crystal & symmetry & case & expt. & functional & result \\
\hline
LiNi2N & P4/mbm & - & - & DFT (r2SCAN) & formation energy -0.2 eV/atom \\
rhombohedral As$_{2}$KMg$_{4}$P & R$\bar{3}$m & - & - & r²SCAN+rVV10 & formation energy -0.8 eV/atom \\
Mg4TeSe3 & I-42m & - & - & r²SCAN+rVV10 & crystal density 3.46 g cm⁻³; formation energy with respect to competing phases 29 meV atom⁻¹; atomisation energy per atom 3.57 eV/atom \\
MgZrF6 & P42/mcm & - & - & DFT (r2SCAN) & V/N 11 A^3/atom \\
cubic boron orthophosphate & P$\bar{4}$3n & - & - & DD-RSH-CAM & calculated energy gap 12.3 eV \\
orthorhombic CoFeHf & Imma & - & - & DFT (r2SCAN) & crystal density 11.54 g cm⁻³; formation energy with respect to competing phases 49 meV atom⁻¹; atomisation energy per atom 5.52 eV/atom; total density of states (TDOS) at E$_{F}$ 0.62 per eV per atom \\
tetragonal silver tetrachlorogallate & P$\bar{4}$2c & - & - & DFT (r2SCAN) & V/N 30 A^3/atom \\
monoclinic CLi$_{5}$Se$_{2}$ & C2/m & - & - & DFT (r2SCAN) & crystal density 2.61 g cm⁻³; formation energy with respect to competing phases 9 meV atom⁻¹; atomisation energy per atom 3.66 eV/atom \\
orthorhombic Pt$_{2}$SiYb & Cmcm & NSP calculation & - & DFT (r2SCAN) & formation energy -1.1 eV/atom \\
triclinic BaS$_{6}$Sn$_{2}$Zn & P1 & - & - & hybrid DFT (HSE06) & calculated energy gap 2.9 eV \\
tetragonal AlTe$_{2}$Tl & I4/mcm & - & - & hybrid DFT (HSE06) & calculated lowest direct bandgap 1.01 eV \\
trigonal Fe$_{5}$InO$_{9}$ & P321 & - & - & DFT (r2SCAN) & maximum local magnetic moment 3.77 μB; saturation magnetic polarisation J$_{s}$ 0.00 T; energy gain of the FM state over the most stable alternative spin configuration -325 meV per magnetic atom \\
V2Pt & I4/mmm & - & - & DFT (r2SCAN) & V/N 14 A^3/atom \\
orthorhombic As$_{4}$Fe$_{6}$Ge$_{2}$Na$_{5}$ & Cmm2 & - & - & DFT (r2SCAN) & crystal density 4.42 g cm⁻³; atomisation energy per atom 3.32 eV/atom; total density of states (TDOS) at E$_{F}$ 0.379 per eV per atom \\
tetragonal Ag$_{2}$BaGeS$_{4}$ & I$\bar{4}$2m & - & volume = 23.36 Å³/atom (diffraction) & r²SCAN+rVV10 & V/N 23 A^3/atom \\
trigonal Bi$_{2}$Se$_{2}$Te & P3m1 & - & Bi2Se2Te (R-3m): formation enthalpy = -128 kJ/mol & r²SCAN+rVV10 & formation energy -0.4 eV/atom \\